Au₄Cs₆BrCl (#139); r2SCAN+D3(BJ); static k value 7.8
SnZn₂SiN₄ (#82), biaxially strained by +2% in the (001) plane, cell otherwise fixed; DFT-r2SCAN; static k value 11.4
ZrIn₂F₆ (#12), under uniaxial strain of -1% in the [100] direction; DFT-PBEsol; static k value 23.9
CdZnBeTe₃ (#9); DFT-PBEsol; static k value 11.0
PdK₂Se₂ (#71); DFT-PBEsol (remark: doubtful); static k value 10.6
chalcopyrite lithium aluminum ditelluride; DFT-r2SCAN; static k value 7.7
ordered Sn₀.₇₅Ge₀.₂₅O₂ (#115), +2% (110) biaxial strain; DFT-PBEsol (remark: doubtful); static k value 15.7
AlInRb₂S₄ (#10); DFT-PBEsol; static k value 12.7
RbO₂Cl (#63), fixed CsO₂Cl cell; DFT-PBEsol (remark: doubtful: two programs disagree under PBEsol); static k value 12.8
MgCsRbBr₃Cl (#44); DFT-r2SCAN; static k value 7.1
MgNa₂SiSe₄ (#121), fixed Na₂CdSiSe₄ cell; DFT-r2SCAN; static k value 14.2
ordered Si₀.₅Ge₂.₅N₄ (#9); DFT-PBEsol; static k value 9.5
strontium hafnium oxide (#12); DFT-r2SCAN; static k value 12.3; vs experiment: SrHfO3 (orthorhombic perovskite, Pnma): static permittivity 26.2 (300 K, parallel-plate capacitance)
Mg2SbAsO6 (Cmcm); DFT-r2SCAN; static k value 13.9
Cu₂B₂S₃Se (#5), +1% (001) biaxial strain; DFT-r2SCAN; static k value 9.4
Ge3Se4O2 (P1), -2.4% biaxial strain in the (010) plane; DFT-r2SCAN; static k value 10.6